DFT (PBEsol) predicts that an atomically thin sheet of Mo3SeS5 (remark: doubtful) has an ionisation energy of 6.04 eV.
DFT (PBE) gives In3GaN4 (010) in Cm (film thickness 3.5 Å) an ionisation energy of 5.38 eV.
DFT-LDA predicts that the (11-20) surface of SnSi2Ge3 in P3m1 (6.1 Å film, hydrogen-capped) has an ionisation energy of 4.58 eV.
DFT (r2SCAN) gives gamma-CuBr (110) in F-43m (film thickness 4.0 Å) an ionisation energy of 4.76 eV.
HSE06@PBE predicts that trirutile-type MgTa2O6 (100) (film thickness 4.7 Å) has an ionisation energy of 9.31 eV.
PBE+D3(BJ) predicts that an atomically thin sheet of InBr3 in C2/m (1 monolayer) has an ionisation energy of 7.26 eV.
PBE+D3(BJ) predicts that an atomically thin sheet of Bi2Sb2SeTe5 in Pm (3L) (remark: doubtful) has an ionisation energy of 4.89 eV.
DFT-LDA gives a sheet of alpha-GeSe in Pnma (1 layer) an ionisation energy of 4.80 eV. In experiments on GeSe (orthorhombic (GeS-type, Pnma)), the ionisation energy is 5.47 eV (photoemission).
DFT (r2SCAN) gives the (001) surface of diamond cubic Si in Fd-3m (12.2 Å film, hydrogen-capped) an ionisation energy of 5.14 eV.
PBE+D3(BJ) predicts that an atomically thin sheet of β-InSe in P6_3/mmc (3L) has an ionisation energy of 5.52 eV.
DFT (PBE) gives SnGeSb2Te5 (010) in Cm (film thickness 6.2 Å) an ionisation energy of 4.51 eV.
DFT (PBE) gives an atomically thin sheet of SnPbO2 an ionisation energy of 4.68 eV.
PBEsol+D3(BJ) gives the (001) face of tetragonal chalcocite (Cu2S) (film thickness 10.4 Å) an ionisation energy of 4.64 eV.
PBE+D3 gives the (11-20) surface of CsBrF6 in R-3 (11.9 Å film) an ionisation energy of 8.24 eV.
DFT (PBE) gives a sheet of MgSn3O4 (remark: doubtful) an ionisation energy of 5.36 eV.
HSE06@PBE gives monoclinic ZrO2 (001) in P2_1/c (film thickness 7.8 Å) an ionisation energy of 8.38 eV.